* orthorhombic HfZr2Ti3Nb3Ga3 (space group Cmm2): PBEsol+DMFT calculated E_gap 0.00 eV
* monoclinic ZrTiTe6 (space group Pm): r2SCAN+rVV10 calculated E_gap 0.00 eV
* IrSbTe (space group Pmn21): HISS (remark: doubtful) calculated E_gap 0.86 eV
* cubic ScTaAl4 (space group F-43m): GGA-PBEsol calculated E_gap 0.00 eV
* orthorhombic KLiO (space group Cmce), sheared by +0.75% between the [100] and [010] axes: GW (G0W0@PBEsol) calculated E_gap 4.60 eV
* tetragonal SnSi3 (space group P-4m2), under uniaxial strain of +3% in the [100] direction, other dimensions fixed: WC (remark: doubtful: the gap is so narrow that the bands may be crossed or inverted) calculated E_gap 0.14 eV
* monoclinic Cs5H3F2 (space group C2/m), -1.2% (001) biaxial strain: HSE06 hybrid DFT calculated E_gap 3.89 eV
* Sc2Ti2O7 (space group C2/m), on the lattice of Sc2Si2O7: HSE06 hybrid DFT calculated E_gap 5.43 eV
* BaAu2GaGe (space group I-4m2): rev-vdW-DF2 calculated E_gap 0.00 eV
* Pb2SeTe (space group R3m): HSE06 hybrid DFT calculated E_gap 1.10 eV [experimental value: PbSe0.5Te0.5 (alloy, Fm-3m): band gap 0.3 eV (300 K, optical gap)]
* tetragonal ErOF (space group P4/nmm): HSE06 hybrid DFT calculated E_gap 4.35 eV
* rhombohedral Cd3ZnSe4 (space group R3m), external pressure of 1 GPa: optB88-vdW calculated E_gap 0.49 eV
* monoclinic MgNb2S6 (space group C2/m): B1WC calculated E_gap 2.16 eV
* tetragonal CsCdAs (space group P4/nmm): HSE06 hybrid DFT calculated E_gap 0.84 eV
* zircon-type LuPO4 (space group I41/amd): B3PW91 calculated E_gap 8.29 eV [experimental value: band gap 8.3 eV]
* hexagonal HfCu2 (space group P6/mmm): HISS calculated E_gap 0.00 eV
* orthorhombic LuFBr2 (space group Immm): r2SCAN+rVV10 calculated E_gap 4.15 eV
* rhombohedral LaLuFe2O6 (space group R32): HSE06 hybrid DFT calculated E_gap 2.02 eV
* tetragonal SrAl2Po4 (space group I422): HSE06 hybrid DFT calculated E_gap 1.47 eV
* cubic TaRuBi (space group F-43m): HSE06 hybrid DFT calculated E_gap 1.26 eV
* W2Co3Al (space group Cmmm), -1.2% biaxial strain in the (001) plane: r2SCAN meta-GGA calculated E_gap 0.00 eV
* chalcopyrite ZnSnP2, +0.8% (100) biaxial strain: DD-r2SCANH+SOC calculated E_gap 1.60 eV [experimental value: unstrained ZnSnP2 (chalcopyrite, I-42d): band gap 1.45 eV]
* tetragonal Ni2PdIn (space group P4/mmm), at the lattice parameters of Ni2AuIn: HSE12s calculated E_gap 0.00 eV
* tetragonal SrCo2Ge2 (space group I4/mmm): HSEsol calculated E_gap 0.00 eV
* tetragonal BaMgSF2 (space group P4mm): AM05 calculated E_gap 3.18 eV
* tetragonal SrZnGaGe2 (space group I-4m2), at the lattice parameters of SrMgGaGe2: HSE06 hybrid DFT calculated E_gap 0.00 eV
* orthorhombic TiV2Si6 (space group C222), at the lattice parameters of TiNb2Si6: HSE06 hybrid DFT calculated E_gap 0.00 eV
* trigonal InAl2P2Sb (space group P3m1): vdW-DF2 calculated E_gap 0.00 eV
* monoclinic Ru3Cu2Al5 (space group P2/m): r2SCAN+rVV10 calculated E_gap 0.00 eV
* cubic Zr3MnO (space group Pm-3m), -2% [110] uniaxial strain: PBEsol+U calculated E_gap 0.00 eV
* trigonal In6PAs4Sb (space group P3m1): r2SCAN meta-GGA calculated E_gap 0.00 eV
* hexagonal HfNb2 (space group P-6m2): HSE06 hybrid DFT calculated E_gap 0.00 eV